ZrN, (10-10) film, about 8 Å thick, with V for the outermost Zr
functional: r2SCAN
net magnetic moment μ: 0.40 μB per atom

Fe2CoNi in P4/mmm, (110) surface, 8.1 Å film
functional: PBEsol
net magnetic moment μ: 1.99 μB per atom

FeCoMnNi in P4mm
functional: PBE
net magnetic moment μ: 2.16 μB per atom
expt.: FeCoMnNi (fcc, Fm-3m): saturation moment per atom 0.19 μB (as-cast, not at 0 K)

Ni, (10-10) film, about 9 Å thick, with Pt for the outermost Ni
functional: PBE
net magnetic moment μ: 0.57 μB per atom

Fe$_{7}$NiB$_{4}$ in Amm2
functional: LDA
net magnetic moment μ: 0.97 μB per atom

L12 Ni$_{3}$Pd, (111) surface plane, film thickness 8.4 Å
functional: LDA
net magnetic moment μ: 0.57 μB per atom

FeNiB$_{2}$, (010) thin film, ~7 Å thick, indexed on the ordered crystal's axes
functional: r2SCAN
net magnetic moment μ: 0.43 μB per atom

NiO in Fm$\bar{3}$m, (001) surface plane, film thickness 4.1 Å
functional: PBEsol
remark: not the ground state; doubtful
net magnetic moment μ: 0.80 μB per atom

B2 CoFe in Pm-3m, (110) surface, 6.0 Å film
functional: PBE
net magnetic moment μ: 2.24 μB per atom

Co$_{2}$Pd in Immm, (100) surface plane, film thickness 6.5 Å
functional: PBEsol
net magnetic moment μ: 1.37 μB per atom

Co$_{3}$Fe in Pm$\bar{3}$m, (111) surface plane, film thickness 6.0 Å
functional: PBEsol
net magnetic moment μ: 1.94 μB per atom

L12 Fe$_{3}$Pd in Pm$\bar{3}$m, (111) surface plane, film thickness 8.6 Å
functional: revPBE
net magnetic moment μ: 2.20 μB per atom

NiFe in P$\bar{6}$m2, (11$\bar{2}$0) surface plane, film thickness 7.4 Å
functional: PBEsol
net magnetic moment μ: 1.70 μB per atom

beta-FeB in Pnma
functional: RPBE
net magnetic moment μ: 0.59 μB per atom
expt.: saturation moment per atom 0.549 μB (powder, magnetometry)

orthorhombic MnP in Pnma, (001) surface plane, film thickness 5.8 Å
functional: PBE
net magnetic moment μ: 1.06 μB per atom

TiNbO$_{4}$ in I$\bar{4}$m2, (100) surface plane, film thickness 3.9 Å
functional: BLYP
remark: doubtful
net magnetic moment μ: 0.00 μB per atom